First-principles data

| Formula | Space group | System | Method | Plasma frequency of the Drude term [eV] | observed |
|---|---|---|---|---|---|
| Mg2Pt | Pnma, No. 62 | - | r2SCAN, from the optical spectrum | 6.37 | - |
| CoPdO2 | P6_3/mmc, No. 194 | - | r2SCAN, from the optical spectrum | 3.74 | CoPdO2 (R-3m): plasma energy = 4.13 eV (in the basal plane, Drude-Lorentz fit to infrared conductivity) |
| Au2Ga2Sn | I4/mmm, No. 139 | - | r2SCAN, from the optical spectrum | 7.82 | - |
| Li2PtBi | F-43m, No. 216 | - | r2SCAN, from the optical spectrum | 5.84 | - |
| LuNiP | P-6m2, No. 187 | - | r2SCAN, from the optical spectrum | 4.55 | - |
| NiSbTe | P3m1 | wavelength: 633, thickness: 10 | PBE, from the optical spectrum | 5.40 | - |
| BaPd2Al2 | P4/nmm, No. 129 | wavelength: 633, thickness: 10 | PBEsol, from the optical spectrum | 4.69 | - |
| ZrSnTe | P4/nmm | - | r2SCAN, from the optical spectrum | 2.29 | - |
| CaMgPb2 | Fm-3m, No. 225 | wavelength: 555, thickness: 10 | PBEsol, from the optical spectrum | 7.72 | - |
| Tl2Ba2AgO6 | I4/mmm, No. 139 | - | r2SCAN, from the optical spectrum | 2.49 | - |
| HfGeTe | P4/nmm, No. 129 | - | r2SCAN+D4, from the optical spectrum | 3.65 | - |
| Li2Sn3 | P4/mmm, No. 123 | - | r2SCAN, from the optical spectrum | 8.23 | - |
| Sc6Ir7Al16 | Fm-3m, No. 225 | - | r2SCAN, from the optical spectrum | 2.06 | - |
| CaAuZn2P2 | P63/mmc | wavelength: 633, thickness: 10 | PBEsol, from the optical spectrum | 2.93 | - |
| AcTe3S | P4/nmm | - | r2SCAN+rVV10, from the optical spectrum | 6.42 | - |
| Pt2ZrAl | P6_3/mmc, No. 194 | - | r2SCAN, from the optical spectrum | 4.22 | - |
| BiNbS2 | P-6m2 | - | r2SCAN, from the optical spectrum | 5.25 | - |
| PdPtAl2 | Fm-3m | - | r2SCAN, from the optical spectrum | 8.08 | - |
| In3NbMo2S6 | P-62m, No. 189 | - | r2SCAN, from the optical spectrum | 4.73 | - |
| Ru3AlC | Pm-3m, No. 221 | - | r2SCAN, from the optical spectrum | 4.05 | - |
| Hf4CN3 | I4/mmm | wavelength: 800, thickness: 10 | PBEsol, from the optical spectrum | 7.15 | - |
| TaNF | Pmmn, No. 59 | - | r2SCAN+rVV10, from the optical spectrum | 5.07 | - |
| LiAg4SbO4 | P2/c, No. 13 | - | r2SCAN+rVV10, from the optical spectrum | 2.96 | - |
| ThAsSe | P4/nmm, No. 129 | - | r2SCAN+rVV10, from the optical spectrum | 5.04 | - |
| AgO | P4_2/mmc, No. 131 | - | r2SCAN, from the optical spectrum | 3.34 | - |
| LuPdGe | P-62m, No. 189 | - | r2SCAN, from the optical spectrum | 3.87 | - |
| SrInSn2 | P4/mmm, No. 123 | - | r2SCAN, from the optical spectrum | 7.21 | - |
| Pd2Cu2Zn3Sn | Fmmm, No. 69 | wavelength: 800, thickness: 10 | PBEsol, from the optical spectrum | 7.25 | - |
| Sr2Mg2Au | Immm | wavelength: 350, thickness: 10 | PBEsol, from the optical spectrum | 4.10 | - |
| BaSrCd4 | Imm2 | - | r2SCAN, from the optical spectrum | 3.14 | - |
| BaIn6 | Cmmm, No. 65 | - | r2SCAN, from the optical spectrum | 5.66 | - |
| TiRh | Cmcm, No. 63 | wavelength: 633, thickness: 10 | r2SCAN, from the optical spectrum | 2.51 | - |